First-principles data

Task: estimate the G₀W₀@r2SCAN (with r2SCAN's spin-orbit coupling added) result for ZnCrO4 in Cmcm.
Answer: calculated lowest direct energy gap at the G0W0 level including spin–orbit interaction 3.81 eV and calculated minimum direct gap minus fundamental gap from G0W0 with spin-orbit coupling 0.00 eV

Q: What does DFT-r2SCAN give for cubic YbNiH3 in Pm-3m (wavelength: 633, thickness: 10)?
A: The lowest principal plasma energy is 3.90 eV, the ratio of the second-largest to the largest principal plasma energy is 1, the optical transmission window width above the lowest-energy plasmon is 0.02 eV, the optical reflectivity at a wavelength of 633 nm is 22 %, the Q_LSP (−ε′/ε″) at 633 nm is 0.00 and the CIELAB lightness is 61.

Q: What does r2SCAN, from the optical spectrum give for Sc2Hf3Ti7N12 in P-3m1?
A: The Drude plasma frequency is 5.76 eV.

Task: estimate the DFT-r2SCAN result for hexagonal Ta3PTe3 in P63/m.
Answer: volume per atom 23.2 A^3/atom

Q: What does DFT-r2SCAN give for monoclinic Sr2SiS4 in P21?
A: The r2SCAN-calculated ε_inf is 4.34.

Task: estimate the DFT-r2SCAN result for orthorhombic Ca2Ge.
Answer: heat of formation -0.72 eV atom⁻¹

Q: What does DFT-r2SCAN give for cubic CaScOsH6 in F-43m?
A: The highest zone-centre vibrational wavenumber excluding the longitudinal-optical (LO) shift is 1920 cm^-1, the wavenumber of the softest optical phonon is 144 cm^-1 and the frequency of H vibrating in phase with its periodic images is 1185 cm^-1.

Task: estimate the DFT-r2SCAN result for trigonal NiCuSn2 in P-3m1.
Answer: volume per atom 17.7 A^3/atom

Task: estimate the r2SCAN+rVV10, averaged at 300 K result for orthorhombic In3I2Cl in Cmcm.
Answer: ⟨mh*⟩ 0.29 m₀

Q: What does a calculation of effective masses (r2SCAN on HSE06's structure, without spin-orbit coupling) give for CaCdGe2O6 in R3?
A: The ⟨mh*⟩ is 3.47 m₀, the electron DOS mass is 0.30 m₀, the electron effective mass in the lightest direction is 0.30 m₀, the heaviest principal electron mass is 0.31 m₀, the splitting between the lowest and next conduction bands at the conduction band minimum is 4.03 eV and the hole density-of-states effective mass is 7.94 m₀.

Task: estimate the r2SCAN+rVV10 result for monoclinic Y3RuI3 in P21/m.
Answer: largest principal value of the plasma frequency tensor 1.33 eV and ħω_p,max − ħω_p,min 0.95 eV

Q: What does DFT-PBEsol give for trigonal PbBi2Te2 in P-3m1 (wavelength: 350, thickness: 10)?
A: The optical reflectivity at a wavelength of 350 nm is 78 %, the Q_LSP (−ε′/ε″) at 350 nm is 2.09, the CIELAB lightness is 90, the CIELAB a* is 0.00, the b* value is -1 and the CIE 1976 a,b chroma is 1.

Q: What does r2SCAN+rVV10 give for triclinic Rb3TaO4 in P-1 (remark: without LO-TO splitting)?
A: The highest-frequency Γ mode without LO–TO splitting is 851 cm^-1.

Task: estimate the G₀W₀@r2SCAN (with r2SCAN's spin-orbit coupling added) result for monoclinic Tl4SrV2O8 in C2.
Answer: calculated lowest direct energy gap at the G0W0 level including spin–orbit interaction 3.91 eV and calculated minimum direct gap minus fundamental gap from G0W0 with spin-orbit coupling 0.06 eV

Q: What does DFT-HSE06 give for tetragonal Pb2IF3 in P4/nmm?
A: The calculated electronic band gap is 3.26 eV.

Task: estimate the PBEsol, for the best-conducting or the mean polarisation result for tetragonal YRuP in P4/nmm (wavelength: 450, thickness: 10).
Answer: energy of the first plasmon for the polarisation of highest conductivity or averaged over polarisations 17.98 eV

In the lab, MgMoO4 (C2/m) shows an optical gap of 4.97 eV (the energy at which the edge's Urbach tails converge, from 100 to 500 K, by optical absorption, on a single crystal).
Q: What does DFT-HSE06 give for wolframite-type MgMoO4?
A: The calculated electronic band gap is 4.09 eV.

Task: estimate the DFT-r2SCAN result for LuScW2N6 in R3.
Answer: electronic contribution to the dielectric constant 11.19

Task: estimate the DFT-PBEsol result for tetragonal RaNH in I4mm.
Answer: mass density 7.21 g cm⁻³

Task: estimate the r2SCAN, of the electrons alone, at long wavelengths result for orthorhombic CsSn2Br5 in Ima2.
Answer: birefringence 0.277 and refractive index n 2.099

Task: estimate the DFT-HSE06 result for foordite (SnNb2O6).
Answer: calculated minimum direct band gap 2.63 eV

Q: What does DFT-r2SCAN give for LaRhH3 in Pm-3m?
A: The heat of formation is -0.63 eV atom⁻¹.

Q: What does G₀W₀@r2SCAN give for Ca2NF in Fd-3m?
A: The smallest direct energy gap from single-shot GW with r²SCAN orbitals and eigenvalues is 3.58 eV and the difference between the direct and fundamental band gaps (G0W0 from r2SCAN) is 0.00 eV.

Task: estimate the linear response in r2SCAN result for cubic LuYAg2 in Fm-3m.
Answer: EPC constant λ calculated with r2SCAN 0.34

Task: estimate the r2SCAN+rVV10 result for cubic Na6HSe2F in Fm-3m.
Answer: volume per atom 17.8 A^3/atom

Task: estimate the DFT-r2SCAN result for monoclinic Ti3Rh5 in P21/m.
Answer: heat of formation -0.83 eV atom⁻¹

Task: estimate the DFT-r2SCAN result for NaCuThTeS2 in Cmcm.
Answer: net magnetization 0.00 μ_B/atom

Q: What does Boltzmann equation in r2SCAN give for bowieite (Rh2S3)?
A: The directionally averaged lattice contribution to the thermal conductivity at 300 K (DFT, r2SCAN) is 21.3 W m-1 K-1.

Q: What does DFT-PBEsol give for tetragonal Zr2Pd in I4/mcm?
A: The heat of formation is -0.49 eV atom⁻¹.

Q: What does HSE06+D3 give for In3Se3Cl in P3m1?
A: The volume per atom is 27.1 A^3/atom.

Q: What does r2SCAN+rVV10 give for BaLaBi in I4/mmm?
A: The volume per atom is 39.4 A^3/atom.

Q: What does r2SCAN+rVV10 give for Th2SbN2 in I4/mmm?
A: The width of the photon-energy interval showing hyperbolic behaviour is 1.15 eV, the CIE 1976 a,b chroma is 16, the CIELAB lightness is 52, the CIELAB a* is 0.00, the b* value is -16 and the lowest principal plasma energy is 0.40 eV.